First-principles data

Calculations on Fr2CaZnI6 in P-3m1 with AM05 (remark: doubtful: it includes the strain energy of another functional's geometry) yield a heat of formation of -1.30 eV atom⁻¹.
Calculations on IrPtGe in F-43m with AM05+SOC yield a DOS near EF (about ±0.2 eV) of 0.347 states/eV per atom and a mean Fermi speed of 8.559 10⁵ m/s.
Calculations on Al4AsO3 in I4/mmm with HISS yield a lowest ω_opt(Γ) (< 0 if imaginary) of -379.7 1/cm.
With r2SCAN, we obtain for WSi3O8 in Immm a heat of formation of -2.46 eV atom⁻¹.
With r2SCAN, we obtain for ZnHfN2 in I41/amd a mh* (harmonic average over directions) of 0.572 m_e.
With HSE06, we obtain for CoPdNi2 in R3m (-1.2% (0001) biaxial strain) a DOS near EF (about ±0.2 eV) of 0.305 states/eV per atom, an electron spin polarization in an energy window around EF of -21.24 %, a maximum atom-resolved spin moment of 2.224 μB, a ΔE vs. the undeformed cell of 0.477 meV per atom and an average in-plane stress (σxx + σyy)/2 (tensile > 0) of 1.403 GPa.
Calculations on Mg3VO4 in P2/c (-3.6% (100) biaxial strain) with PBEsol yield a maximum atom-resolved spin moment of 1.840 μB and an average in-plane stress (σxx + σyy)/2 (tensile > 0) of -14.22 GPa.
With PBEsol, we obtain for wurtzite BAs in P63mc (at 4 GPa) a lowest ω_opt(Γ) (< 0 if imaginary) of 129.0 1/cm, an average electronic part of the relative permittivity of 9.627, an average lattice thermal conductivity at room temperature of 959.8 W/mK, a phonon thermal conductivity perpendicular to the c-axis at room temperature of 1019 W/mK, a κL along the c axis at room temperature of 841.1 W/mK and an average lattice thermal conductivity of the isotopically pure crystal at room temperature of 1087 W/mK. As measured, BAs (F-43m) at ambient pressure has a thermal conductivity of 1160 W/(m K) (295 K, time-domain thermoreflectance). As measured, BAs (zincblende, F-43m) has a thermal conductivity of 1000 W/(m K) (single crystal, grown by chemical vapor transport).
With r2SCAN, we obtain for KAgF6 in R-3m (at 1.5 GPa) a mean atomic volume of 14.0 Å³/atom.
With PBEsol, we obtain for GaGeSb in P-3m1 a DOS near EF (about ±0.2 eV) of 0.077 states/eV per atom, a G_VRH of 31.17 GPa, an E_Hill of 78.49 GPa, a single-crystal elastic constant C11 of 97.14 GPa, a single-crystal elastic constant C12 of 32.32 GPa and a single-crystal elastic constant C13 of 30.35 GPa.
Calculations on sphalerite zinc selenide (+2.25% uniaxial strain parallel to [110]) with mBEEF yield a mean atomic volume of 23.3 Å³/atom. In the lab, unstrained ZnSe (F-43m) shows a volume of 22.55 Å³/atom (diffraction).
Calculations on HfZrVN3 in P63mc with PBEsol+DMFT yield a calculated band gap Eg of 0.00 eV.
With r2SCAN, we obtain for ordered Cd0.4Mg0.4Zn0.2Se in R3m a lowest ω_opt(Γ) (< 0 if imaginary) of 27.17 1/cm.
Calculations on Zr2Nb2Cu in I4/mmm with PBEsol (remark: without LO-TO splitting) yield a maximum zone-center phonon frequency (no LO-TO splitting) of 220 1/cm.
Calculations on ZrAgIn in F-43m with GAM yield a heat of formation of 0.44 eV atom⁻¹.
With SevenNet-0 (machine-learned potential), we obtain for Ag4H3F in I4/mmm (remark: doubtful: it relaxed to a cell whose proportions differ from the given one's by over 8%; without LO-TO splitting) a maximum zone-center phonon frequency (no LO-TO splitting) of 1763 1/cm.
With Stillinger-Weber (force field), we obtain for ordered Cd0.8Zn0.2S0.6Te0.4 in R3m (remark: without LO-TO splitting) a maximum zone-center phonon frequency (no LO-TO splitting) of 433 1/cm.
Calculations on ordered InGa0.5Al0.5O3 in P-6m2 with PBEsol (remark: without LO-TO splitting) yield a maximum zone-center phonon frequency (no LO-TO splitting) of 717 1/cm.
Calculations on ordered In0.25Al0.75P in Amm2 (at 3 GPa) with vdW-DF3-opt2 yield a mean atomic volume of 21.1 Å³/atom.
With SevenNet-l3i5 (machine-learned potential), we obtain for MgTaIr2 in P4/mmm (remark: without LO-TO splitting) a maximum zone-center phonon frequency (no LO-TO splitting) of 252 1/cm.
With r2SCAN, we obtain for KGeTaO5 in C2/c an average electron effective mass of 0.72 m_e.
Calculations on Y3ScCu4 in P4/mmm with PBEsol yield a DOS near EF (about ±0.2 eV) of 0.619 states/eV per atom, a G_VRH of 40.34 GPa, an E_Hill of 104.0 GPa, a single-crystal elastic constant C11 of 131.2 GPa, a single-crystal elastic constant C12 of 55.16 GPa and a single-crystal elastic constant C13 of 57.81 GPa.
Calculations on AuBiO2 in C2/m with HSE06 yield a calculated lowest direct bandgap of 2.753 eV.
With PBEsol, we obtain for Ti4RuCu3 in P4mm a K0 of 154 GPa.